Simulation summary

formula & symmetry & system & experiment & method & remark & result \\
\hline
Ta4Pd & I4/m & - & - & HISS & - & density of electronic states g(E) within roughly 0.2 eV on either side of the Fermi level 0.607 states/eV per atom \\
tetragonal Al$_2$GaZr & P4/mmm & - & - & MACE-MPA-0 (machine-learned potential) & - & C$_{44}$ 64.87 GPa; ν$_{VRH}$ 0.273; longitudinal wave velocity of the polycrystalline aggregate 5.924 km s⁻¹; polycrystalline transverse sound velocity 3.311 km s⁻¹; Debye temperature (elastic) 427.0 K \\
orthorhombic Ni$_5$Si & Cmmm & collinear AFM, moments changing sign from one (100) plane to the next & - & r2SCAN & - & mean atomic volume 10.4 Å³ per atom \\
Li2NiBr5 & Cm & - & - & PBEsol & - & mean atomic volume 24.4 Å³ per atom \\
tetragonal Al$_4$CoNi$_2$ & P4/mmm & - & - & r2SCAN & - & density 5.156 g/cm^3; average distance from each atom to its closest neighbor 2.449 Å; lattice parameter a 4.030 Å; cell parameter along the c axis 5.637 Å; mean bond length between the Ni site and its 8 nearest neighbours 2.459 Å \\
OF2 & P42/mnm & - & - & r²SCAN+D3(BJ) & - & relative total energy (Pnma phase taken as zero) 599.5 meV per atom \\
orthorhombic PZT 50/50 (Pb$_2$ZrTiO$_6$) & Pmm2 & (001) biaxial strain, ε$_∥$ = +1.5%, ε$_⊥$ = 0 & - & LDA & doubtful & hole effective mass (harmonic mean over directions) 0.535 mₑ \\
orthorhombic AsGaInP & Pmm2 & - & - & PBEsol & - & mean atomic volume 24.0 Å³ per atom \\
tetragonal Ag$_3$Au$_2$ & I4/mmm & - & - & SevenNet-l3i5 (machine-learned potential) & - & incompressibility 113 GPa \\
tetragonal pentaniobium trisilicide (Nb$_5$Si$_3$) & I4/mcm & ε_[100] = +1.5%, uniaxial & unstrained Nb5Si3 (I4/mcm): volume = 16.03 Å³/atom (diffraction) & PET-OMAD-S (machine-learned potential) & - & mean atomic volume 16.0 Å³ per atom \\
SbTe2 & C2/m & on the lattice of AsTe2 & - & WC & - & density of electronic states g(E) within roughly 0.2 eV on either side of the Fermi level 0.444 states/eV per atom \\
trigonal Cu$_4$Mn$_5$Ni & P3m1 & - & - & PBEsol & not the ground state & mean atomic volume 10.9 Å³ per atom \\
trigonal Mo$_3$Se$_3$SnTe$_5$ & P3m1 & - & - & r2SCAN & - & density of electronic states g(E) within roughly 0.4 eV on either side of the Fermi level 0.217 states/eV per atom \\
monoclinic SSe$_3$SiSn$_2$ & Cm & Cm ordering, 33% unlike pairs & - & MACE-MPA-0 (machine-learned potential) & - & energy difference ΔE with respect to the Cm arrangement having 56% dissimilar-atom pairs -10.92 meV per atom \\
CaNi2O3 & Immm & - & - & HSE06 & - & calculated band-gap energy 3.29 eV \\
rhombohedral rubidium dibromoiodide (RbIBr$_2$) & R$\bar{3}$m & ε_[0001] = +2.4%, uniaxial & - & CHGNet 0.3.0+D3(BJ) (machine-learned potential) & - & uniaxial stress (tension positive) 0.092 GPa \\
MgZrSe2 & P63/mmc & - & - & WC & doubtful: the gap is so narrow that the bands may be inverted & average electron effective mass 0.59 mₑ \\
Sr6AsP2At3 & C2/c & - & - & optPBE-vdW & doubtful: it includes the strain energy of another functional's geometry & energy difference ΔE with respect to the C2/m arrangement having 67% dissimilar-atom pairs 0.001 meV per atom \\
rhombohedral Fe$_2$MgO$_6$Ta & R3 & - & - & CHGNet 0.3.0 (machine-learned potential) & not the ground state & lowest optical phonon frequency at Γ (imaginary shown as negative) 100.4 1/cm \\
tetragonal AlKTe$_2$ & I4/mcm & - & - & SCAN+rVV10 & - & formation energy per atom -0.90 eV/atom \\
BaLaCuS2Se & Cmcm & +1.5% biaxial strain in the (100) plane & - & SevenNet-l3i5 (machine-learned potential) & - & mean atomic volume 27.5 Å³ per atom \\
Fe3Co3Pt4 & P3m1 & - & - & PBEsol & - & mean atomic volume 12.9 Å³ per atom \\
NaBa2O6Br & Fm-3m, cubic & keeping the NaBa2O6I lattice & - & PBEsol & - & lowest optical phonon frequency at Γ (imaginary shown as negative) 69.52 1/cm; linear birefringence (e-ray index minus o-ray index) 0.000 \\
rhombohedral Cd$_5$Mg$_2$Te$_7$ & R3m & - & - & r2SCAN & - & calculated band-gap energy 1.49 eV \\
monoclinic calcium metavanadate (CaV$_2$O$_6$) & C2/m & ε_[010] = -1.5%, uniaxial & - & r2SCAN & - & d$_{max}$ from Ca to its first coordination shell 2.348 Å; average transverse strain 0.734 % \\
Cs2RbAsF6 & Fm-3m & +2.4% biaxial strain in the (110) plane & - & HSE06 & - & density 4.088 g/cm^3; average distance from each atom to its closest neighbor 2.369 Å; minimum distance from Rb to its nearest neighbors 2.701 Å; d$_{max}$ from Rb to its first coordination shell 2.789 Å; relative change in the (110) interplanar spacing -2.356 % \\
tetragonal Ag$_2$S$_2$Sr & I4$_1$/amd & - & - & r2SCAN & - & formation energy per atom -1.06 eV/atom \\
cubic cesium thallium trichloride (CsTlCl$_3$) & Pm$\bar{3}$m & - & - & PBEsol & - & formation energy per atom -1.36 eV/atom \\
orthorhombic HfInSn & Cmcm & - & - & PET-MAD-S 1.6 (machine-learned potential) & - & incompressibility 84 GPa \\
tetragonal AuGePb$_2$Sr & I4mm & - & - & HSE06 & - & calculated band-gap energy 0.00 eV \\
trigonal Rh$_3$SbZn$_2$ & P$\bar{3}$m1 & - & - & HSE06 & doubtful: it includes the strain energy of another functional's geometry & formation energy per atom -0.67 eV/atom \\
orthorhombic Cr$_3$Rh$_{13}$ & Amm2 & at p = 16 GPa & - & mBEEF & doubtful & maximum site-projected spin moment 2.381 μB \\